Formula	Space group	System	Theory	Remark	Result	expt.
yttrium gallium oxide Y3GaO6	Cmc21, #36	pressurized to 2.5 GPa	PBEsol	-	CBM effective mass 0.47 m₀	-
copper aluminum oxide CuAl2O4	P-42m, #111	-	MACE-MPA-0 (machine-learned potential)	-	cell volume per atom 12.1 A^3/atom	CuAl2O4 (Fd-3m): volume = 9.33 Å³/atom (diffraction)
HfMo6P4	P-6m2	-	PBEsol	-	elastic constant C33 341.1 GPa; elastic constant C44 114.8 GPa; Hill-averaged Poisson ratio 0.364; v_L (polycrystal) 6.162 km s⁻¹; polycrystalline transverse sound velocity 2.853 km s⁻¹; Θ_D (elastic) 392.5 K	-
strontium palladium fluoride SrPdF6	R-3m, #166	-	r²SCAN	-	m_h* (harmonic average over directions) 4.447 m₀	-
scandium bismuth sulfide Sc4BiS3	I4/mmm, #139	ε_[110] = -1%, uniaxial	r²SCAN	-	mean ε_trans 0.300 %	-
intermetallic Zr4PdNi	I422, #97	-	EAM (force field)	-	elastic constant C11 128.4 GPa; elastic constant C12 130.2 GPa; elastic constant C13 102.2 GPa; elastic constant C33 160.3 GPa; elastic constant C44 38.16 GPa	-
InTi3Bi5	P6/mmm	-	WC	doubtful	mean density of states in a window of roughly ±0.2 eV centred on E_F 0.775 states/eV per atom	-
V3Cr3Sb2	R32	at 20 GPa	rSCAN	-	mean density of states in a window of roughly ±0.2 eV centred on E_F 0.686 states/eV per atom	-
molybdenum tungsten selenide Mo2WSe6	C2/m, #12	-	rev-vdW-DF2	-	cell volume per atom 21.4 A^3/atom	-
Ta4Ru2NiAl9	P4mm	-3% biaxial strain in the (001) plane	r²SCAN	-	unit-cell parameter a 3.785 Å; lattice parameter c 16.57 Å; D_calc 8.586 g/cm³; average nearest-neighbour interatomic distance 2.653 Å; shortest center-to-vertex distance in the Ta coordination polyhedron 2.676 Å; longest center-to-vertex distance in the Ta coordination polyhedron 2.924 Å	-
intermetallic Ir7Pt	Fmm2, #42	ε_[001] = -3%, uniaxial	r²SCAN	-	longest center-to-vertex distance in the Pt coordination polyhedron 2.775 Å; mean ε_trans 0.889 %	-
Zn3GeS4	Pmm2, #25	-	HSE06	-	ΔE_f -0.65 eV/atom	-